Simulation summary

formula	space group	measured	method	result
Pa3In4	P4/mbm	-	DFT (r2SCAN)	density 10.49 g/cm³; cohesive energy 4.17 eV/atom; states at Fermi level 1.103 per eV per atom
matlockite (PbClF)	P4/nmm	-	an optimally tuned hybrid (PBE-based)	tuned share of exact exchange at short range 35.6 %; spread of the Wannier function that it's tuned on 2.22 Å²
triclinic AuBiBr6	P-1, no. 2	-	r2SCAN+rVV10	net moment 0.0 μB/atom
tetragonal ZrNiSr2O6	I4/m, no. 87	-	DFT (r2SCAN)	calculated least direct gap 1.09 eV
orthorhombic MgLiH3	Pna2_1, no. 33	-	DFT (r2SCAN)	hydrostatic piezoelectric coefficient 6.9 pC/N; least principal strain coefficient in a field along the polar axis -0.2 pC/N; largest piezoelectric shear coefficient 5.7 pC/N; largest coupling of a shear thickness vibration 0.9 %
Li2PtO3	C2/m	band gap = 2.3 eV (UV-visible reflectance)	hybrid DFT (HSE06)	calculated band gap 3.7 eV
Nb2BeGe	P21/m	-	DFT (r2SCAN)	energy of formation -0.5 eV/atom
tetragonal Al2Si5P3	I-4m2, no. 119	-	DFT (r2SCAN)	density 2.39 g/cm³; energy above competing phases 85 meV/atom; cohesive energy 4.32 eV/atom; states at Fermi level 0.21 per eV per atom
CdZrF6	R-3	-	DFT (r2SCAN)	electronic permittivity 2.31
Hf3TiN2Cl4	P3m1	-	r2SCAN+rVV10	density 7.46 g/cm³; energy above competing phases 58 meV/atom; cohesive energy 5.88 eV/atom; states at Fermi level 0.25 per eV per atom
hexagonal NbIn3S2	P-6m2, no. 187	-	rev-vdW-DF2	density 6.06 g/cm³; energy above competing phases 13 meV/atom; states at Fermi level 0.42 per eV per atom
1T-platinum disulfide	-	formation enthalpy = -110 kJ/mol (298 K, thermochemical tables)	r2SCAN+D4	energy of formation -0.5 eV/atom
Li2SiO3	Cmc21	-	GW (G0W0@r2SCAN)	calculated band gap 9.0 eV
CsCuIn2S4	I-4m2	-	DFT (r2SCAN)	volume 25 Å³/atom
rhombohedral octalithium plumbate	R-3, no. 148	-	DFT (r2SCAN)	density 4.33 g/cm³; energy above competing phases -7 meV/atom; cohesive energy 4.01 eV/atom
RbSeH	P4/nmm	-	r2SCAN+rVV10	energy of formation -0.8 eV/atom